La7Rh3 (P63mc): calculated and measured properties

Lattice constant c
- calculated, PBE: 6.603 Å
- calculated, r2SCAN: 6.649 Å
- expt.: 6.434 Å (D10_2 type, X-ray diffraction)
- expt.: 6.505 Å (polycrystal, 295 K, powder X-ray diffraction)

Superconducting temperature
- calculated, r2SCAN: 3.6 K
- calculated, r2SCAN, by McMillan's formula: 3.7 K
- calculated, r2SCAN, by Allen and Dynes formula: 3.9 K
- expt.: 2.58 K (D10_2)

Electron-phonon coupling
- calculated, r2SCAN: 0.87
- expt.: 0.64 (by McMillan's formula, McMillan formula from Tc and heat-capacity Debye temperature)

Lattice constant a
- calculated, r2SCAN: 10.09 Å
- calculated, PBE: 10.18 Å
- expt.: 10.203 Å (polycrystal, 295 K, powder X-ray diffraction)

Band gap
- calculated, HSE03: 0.00 eV
- calculated, PBE: 0.00 eV
- calculated, AM05: 0.00 eV
- calculated, r2SCAN: 0.00 eV
- calculated, PBEsol: 0.00 eV
- calculated, LDA: 0.00 eV
- expt.: 0 eV (D10_2, a metal, no gap)